Simulation summary

formula	space group	theory	remark	incompressibility [GPa]	experimental value
PdCoPt₄	Pmmm, No. 47	EAM (force field)	-	278	-
Co₂AgNi	P4/mmm, No. 123	MACE-MPA-0 (machine-learned potential)	-	165	-
Nb₇Ru	I4/mmm, No. 139	PET-OMat-S (machine-learned potential)	-	189	-
Ti₂FeCu₉	P4/mmm, No. 123	PET-OMat-S (machine-learned potential)	-	137	-
InAl₃SbAs₃	P3m1, No. 156	GGA-PBEsol	-	62	-
NbRh₄Al	F-43m, No. 216	PET-OMat-S (machine-learned potential)	-	213	-
Zn7Cu	Fmmm	GGA-PBEsol	-	94	-
Ba2BiPO6	Fm-3m	GGA-PBEsol	-	151	-
Pd₄AuCuSn₂	Pmmm, No. 47	GGA-PBEsol	-	162	-
PbBiAsO₅	P-1, No. 2	HSE	-	30	-
CsCl-type CoSi	Pm-3m	DFT-LDA	doubtful: the cell is unstable against strain in DFT	242	CoSi (P213): bulk modulus 207 GPa
PInO3	Pnma	GGA-PBEsol	-	106	-
AgTlO₂	R-3m, No. 166	GGA-PBEsol	-	102	-
Fe₂InSi	P4/mmm, No. 123	MACE-MPA-0 (machine-learned potential)	-	98	-
MnCo₂PtNi₄	P4/mmm, No. 123	GGA-PBEsol	-	211	-
Co₂PtPd	P4/nmm, No. 129	EAM (force field)	-	203	-
ScNiLiAl	F-43m, No. 216	HSE	-	93	-
KBaSb	F-43m, No. 216	PET-MAD-S 1.6+D3(BJ) (machine-learned potential)	-	21	-
FeCo₅Al₄	P4/mmm, No. 123	GGA-PBEsol	-	197	-
Co₅Ni₂	C2/m, No. 12	EAM (force field)	-	178	-
Ba3HfZr2Sb6	C2/m	GGA-PBEsol	-	54	-
MgCdY₆In₄	P4/mmm, No. 123	MACE-MPA-0 (machine-learned potential)	-	56	-
FePt₃Ni₈	P2/m, No. 10	SevenNet-l3i5 (machine-learned potential)	-	204	-
Ba₂Zn₂Ge	C2/c, No. 15	GGA-PBEsol	-	32	-